Computed values

With DFT-PBEsol, we obtain for the (001) facet of Pd2Te in No. 139 (8.2 Å thick layer) a work function φ of 4.4 eV.
Calculations on Hg2SiGeS2 in No. 7 with DFT-HSE06 yield a computed energy gap of 0.0 eV.
With BEEF-vdW, we obtain for Ni3IrGe2 in No. 26 a D(E) averaged from about 0.4 eV below to about 0.4 eV above EF of 0.411 states/eV per atom.
Calculations on SnSiAs2S2 in No. 1 with DFT-r2SCAN (remark: doubtful: it includes the strain energy of another functional's geometry) yield a mixing enthalpy with respect to P-1 SiAsS and P-1 SnAsS of 5.098 meV per atom.
With DFT-r2SCAN, we obtain for a Sb dopant on a Si site in RuTiSi in No. 62 (dopant: Sb, 25%) a D(E) averaged from about 0.4 eV below to about 0.4 eV above EF of 0.531 states/eV per atom.
Calculations on AlMg3Sr4 in No. 123 with HSEsol yield a D(E) averaged from about 0.4 eV below to about 0.4 eV above EF of 0.654 states/eV per atom.
With DFT-r2SCAN, we obtain for a neutral Sr-on-Pt antisite in ZnPtSrBa in No. 160 (periodic cell with 28 atoms) an average outward relaxation of the first-neighbor shell around the defect of 0.266 Å and a greatest distance moved by any host atom of 0.415 Å.
With r2SCAN+rVV10, we obtain for Ni2PdSc3 in No. 123 an average volume per atom of 16 Å³/atom.
With DFT-r2SCAN, we obtain for the (001) facet of BiZr2Sc in No. 63 (8.5 Å thick layer) a mean nearest-neighbour (NN) spacing of 3.005 Å, a z_max − z_min of the slab's atomic positions of 6.867 Å and a shortest interatomic contact of 2.981 Å.
Calculations on MgCoGe in P4/nmm with SCAN+rVV10 (remark: doubtful: it includes the strain energy of another functional's geometry) yield a formation energy of -0.3 eV atom⁻¹.
Calculations on the neutral Cu vacancy in CuNb2C in No. 194 (supercell size: 32 atoms, reference: pure elements) with DFT-PBEsol yield an E_f of 1.3 eV.
With PBEsol+DMFT, we obtain for a Ni dopant on a W site in D019 Ir3W (sublattice concentration 1/6) a largest paramagnetic-state d-shell local moment at long times of 0.415 μ_B and a highest instantaneous on-site magnetic moment of the d electrons of 1.057 μ_B.
With DFT-PBEsol, we obtain for the (11-20) facet of Pb3Mg2S4Se in No. 166 (6.0 Å thick layer) an E_vac − E_CBM of 4.4 eV.
Calculations on neutral O in an interstitial position in HfCo2CSi in No. 63 (supercell size: 30 atoms, reference: pure elements) with SOGGA (remark: doubtful: it includes the strain energy of another functional's geometry) yield an E_f of 0.2 eV.
Calculations on a Ni dopant on an Ir site in IrMoV2 in No. 225 (sublattice concentration 1/8) with MACE-MPA-0 (machine-learned potential) yield a substitutional energy of 1.2 eV.
Calculations on a 2D sheet of NbSe2Cl2 in No. 2 (number of layers: 1) with HSE06+BSE yield an Eb (lowest direct exciton) of 1.186 eV and an E_opt (first bright exciton) of 1.520 eV.
Calculations on the (010) facet of ZnLa2Si in No. 11 (8.2 Å thick layer) with DFT-HSE06 (remark: doubtful: it includes the strain energy of another functional's geometry) yield a surface energy per unit area of 1.0 J m⁻².
Calculations on a neutral N vacancy (site 1 of 3) in Ti7CN6 in C2/m (42-atom cell) with SG4 yield a D(E) averaged from about 0.4 eV below to about 0.4 eV above EF of 0.400 states/eV per atom.
With DD-RSH-CAM, we obtain for wurtz-stannite CdCu2SiSe4 a computed largest energy gap near the Fermi level of 2.031 eV and a computed energy separation between the highest filled and lowest empty states of 2.031 eV.
Calculations on an Al dopant on a Ti site in C15 Co2Ti (sublattice concentration 1/8) with r2SCAN+rVV10 yield a D(E) averaged from about 0.4 eV below to about 0.4 eV above EF of 1.318 states/eV per atom.
Calculations on Co4TaZr in No. 216 with PBEsol+DMFT yield a largest paramagnetic-state d-shell local moment at long times of 0.270 μ_B and a highest instantaneous on-site magnetic moment of the d electrons of 1.497 μ_B.
Calculations on Sc3NiGa3Ge2 in P31m with DFT-PBEsol yield a D(E) averaged from about 0.4 eV below to about 0.4 eV above EF of 0.478 states/eV per atom.
With DFT-r2SCAN, we obtain for a B dopant on a C site in ZnTi4GeC2 in No. 187 (sublattice concentration 1/8) a substitutional energy of 1.4 eV.
Calculations on Ag3FeF7 in No. 65 with DFT-r2SCAN (remark: not the ground state) yield a lattice parameter a of 7.439 Å, a b-axis lattice constant of 10.65 Å and a unit-cell edge length c of 3.908 Å.
With SCAN+rVV10, we obtain for a 2D sheet of manganese disulphide in No. 164 (number of layers: 1) a largest local magnetic moment (spin contribution) of 3.107 μ_B.
With DFT-HSE06, we obtain for an Al dopant on an In site in InCu3BaS4 in No. 40 (sublattice concentration 1/4) a computed largest energy gap near the Fermi level of 2.176 eV and a computed energy separation between the highest filled and lowest empty states of 2.176 eV. Experimentally, undoped InCu3BaS4 (Ama2) has a band gap of 2.02 eV (UV-vis diffuse reflectance).
With r2SCAN+SOC, we obtain for the neutral Ir vacancy (14-fold site) in Ir3Ta2Mg2 in No. 166 (supercell size: 28 atoms, reference: pure elements) (remark: doubtful: it includes the strain energy of another functional's geometry) an E_f of 1.8 eV.
With DFT-HSE06, we obtain for Ga2In2NSb3 in No. 5 a computed energy separation between the highest filled and lowest empty states of 0.000 eV.
With DFT-PBEsol, we obtain for Cu substituting for Zn in VIr2Zn in P4/mmm (1 in 8) a substitutional energy of 0.7 eV.
With DFT-HSE06, we obtain for a Hg dopant on an In site in AlIn4As5 in No. 82 (sublattice concentration 1/16) (remark: doubtful: the k-mesh, or the interpolation on it, may be too coarse) a computed largest energy gap near the Fermi level of 0.720 eV.
With DFT-HSE06, we obtain for a neutral In-on-Mg antisite (13-fold site) in In2ZnMg6 in No. 189 (periodic cell with 27 atoms) a D(E) averaged from about 0.4 eV below to about 0.4 eV above EF of 0.344 states/eV per atom.
With DFT-r2SCAN, we obtain for Bi2CaSr4O2 in No. 123 an elastic tensor component C33 of 93.46 GPa, an elastic tensor component C44 of 29.45 GPa, a mixing enthalpy with respect to P4/mmm Sr5Bi2O2 and P4/mmm Ca5Bi2O2 of -13.85 meV per atom, a Poisson's ratio (Voigt–Reuss–Hill average) of 0.245, a longitudinal wave velocity of the polycrystalline aggregate of 3.943 km s⁻¹ and an aggregate shear-wave velocity VS of 2.292 km s⁻¹.